Computed values

Compound  Symmetry  Case  Theory  Result  experiment
AuCuSn8  C222  -3.6% biaxial strain in the (100) plane  DFT-PBE  distance from copper to the furthest atom in its first coordination sphere 2.846 angstrom; out-of-plane strain normal to (100) 2.975 %  -
In<sub>2</sub>AuGaP<sub>4</sub>  No. 25  -  PET-MAD-S 1.6 (machine-learned potential)  ΔE<sub>f</sub> -0.2 eV per atom  -
GaAlSb<sub>2</sub>  No. 160  0.5 GPa  MACE-MPA-0 (machine-learned potential)  V/N 30 Å^3/atom  -
beta-GaS  P63/mmc  -0.8% biaxial strain in the (0001) plane  PBE+D3(BJ)  theoretical minimum vertical band gap 1.831 eV  unstrained GaS (P63/mmc): smallest direct gap 2.92 eV (modulated reflectance at room temperature)
MnOF  Pnma  -1% biaxial strain in the (100) plane  rev-vdW-DF2  distance from manganese to the furthest atom in its first coordination sphere 2.087 angstrom; out-of-plane strain normal to (100) 1.005 %  -
Ru<sub>2</sub>PtNi  No. 65  -  DFT-PBEsol  D(E) averaged from about 0.2 eV below to about 0.2 eV above E<sub>F</sub> 1.579 states/eV per atom; mean magnitude of the group velocity on the Fermi surface 3.391 10⁵ m/s  -
BSb3As4  Amm2  -  DFT (LDA)  D(E) averaged from about 0.2 eV below to about 0.2 eV above E<sub>F</sub> 0.329 states/eV per atom  -
Ga2Al2SbPAs2  Ama2  -  DFT (r2SCAN)  V/N 24 Å^3/atom  -